First-principles data

PET-OMAD-S (machine-learned potential) run on Ga₅Al₂P₃Sb₄ (space group R3m, no. 160), under biaxial strain of +1.5% in the (0001) plane finished: elastic strain energy = 4.184 meV per atom, mean biaxial stress (tension positive) = 1.766 GPa
PET-OMat-S (machine-learned potential) run on HfMoPt₄ (space group Pmmm, no. 47) finished: enthalpy of formation = -0.7 eV per atom
r²SCAN+D3(BJ) run on InAlO₃ (space group Cmc2₁, no. 36) finished: volume = 12 Å³/atom
PET-OMAD-S (machine-learned potential) run on cadmium monoxide (space group Fm3̄m, no. 225), under biaxial strain of -0.8% in the (001) plane finished: lowest q = 0 optical phonon frequency ν_opt (minus sign if imaginary) = 240.1 cm^-1
DFT (PBEsol) run on TaRhNiAu (space group I4̄m2, no. 119) finished: lowest q = 0 optical phonon frequency ν_opt (minus sign if imaginary) = 99.03 cm^-1
HSE06 hybrid DFT run on Ni₅Sn (space group Cmmm, no. 65) finished: computed energy gap = 0.0 eV
B3PW91 run on AgCu₂PS₄ (space group Pmn2₁, no. 31) finished: computed energy gap = 2.8 eV
r2SCAN meta-GGA run on Sr₃Ag₂Sn₂P₄ (space group P3̄m1, no. 164) finished: electronic density of states near the Fermi level (within about 0.4 eV) = 0.232 states/eV per atom
PBEsol+SOC run on Co₄Rh (space group I4/m, no. 87) finished: electronic density of states near the Fermi level (within about 0.4 eV) = 1.307 states/eV per atom, largest single-site spin moment (m_max) = 1.749 Bohr magnetons, maximum absolute local orbital moment = 0.081 Bohr magnetons
HSE06 hybrid DFT run on MgAl₂Si₂ (space group P3̄m1, no. 164) finished: computed energy gap = 0.0 eV
DFT (PBEsol) run on SrCa₂O₃ (space group P3̄m1, no. 164) finished: harmonic mean of the directional hole effective masses = 0.812 m_0, isotropic shear modulus μ (Hill approximation) = 70.76 GPa, E_VRH = 173.9 GPa, elastic constant C11 = 196.6 GPa, elastic constant C12 = 59.94 GPa
DFT (PBEsol) run on Al₃BP₃As (space group Pmm2, no. 25) finished: computed energy gap = 0.5 eV
PET-OMat-S (machine-learned potential) run on Zr₂Cu₄ZnAl (space group P3̄m1, no. 164) finished: volume = 15 Å³/atom
DFT (PBEsol) run on ordered InAs₀.₂₅Sb₀.₇₅ (space group R3m, no. 160), with the lattice vectors of In₄PSb₃ finished: lowest q = 0 optical phonon frequency ν_opt (minus sign if imaginary) = 26.75 cm^-1
vdW-DF2 run on Sr2CaZr3N6 (space group C2/m) finished: enthalpy of formation = -1.5 eV per atom
Stillinger-Weber (force field) run on ordered Zn₀.₇₅Hg₀.₂₅S (space group Amm2, no. 38) finished: volume = 23 Å³/atom
DFT (PBEsol) run on CaLa (space group P4/nmm) finished: unit-cell parameter a = 3.716 angstrom, unit-cell parameter c = 10.82 angstrom, ρ = 3.977 g/cm^3, average distance from each atom to its closest neighbor = 3.629 angstrom
DFT (PBEsol) run on YNiB₂ (space group Amm2, no. 38), with the lattice vectors of YNiC₂ finished: electronic density of states near the Fermi level (within about 0.2 eV) = 0.710 states/eV per atom, avg. Fermi velocity v_F = 2.511 10⁵ m/s
DFT (PBEsol) run on W₈Al₃B (space group P422, no. 89) finished: electronic density of states near the Fermi level (within about 0.4 eV) = 0.650 states/eV per atom, isotropic shear modulus μ (Hill approximation) = 120.0 GPa, E_VRH = 312.0 GPa, highest phonon frequency at q = 0 for the cell used in the calculation = 573.2 cm^-1, mixing energy relative to W₂B and W₂Al in the I4/mcm structure = 42.81 meV per atom, Poisson's ratio (Voigt–Reuss–Hill average) = 0.300
DFT (PBEsol) run on scandium orthoaluminate (space group R3c, no. 161) finished: bulk modulus K = 190 GPa [experimental value: ScAlO3 (Pnma): bulk modulus 218 GPa (isothermal equation of state from diffraction to 5.2 GPa)]
r2SCAN meta-GGA run on LiFeF₆ (space group R3̄, no. 148), with the lattice vectors of LiOsF₆ finished: lowest q = 0 optical phonon frequency ν_opt (minus sign if imaginary) = 75.08 cm^-1
HSE06 hybrid DFT run on CaIrNiSi₂ (space group I4̄m2, no. 119) (remark: without LO-TO splitting) finished: highest optical phonon frequency at Γ = 407 cm^-1
r2SCAN meta-GGA run on MnAlSi (space group I4/mmm) finished: enthalpy of formation = -0.2 eV per atom
HSE06 hybrid DFT run on ordered Sc₀.₄In₀.₂Ga₀.₄N (space group I4mm, no. 107), with the lattice vectors of Sc₂InAl₂N₅ finished: computed energy gap = 1.8 eV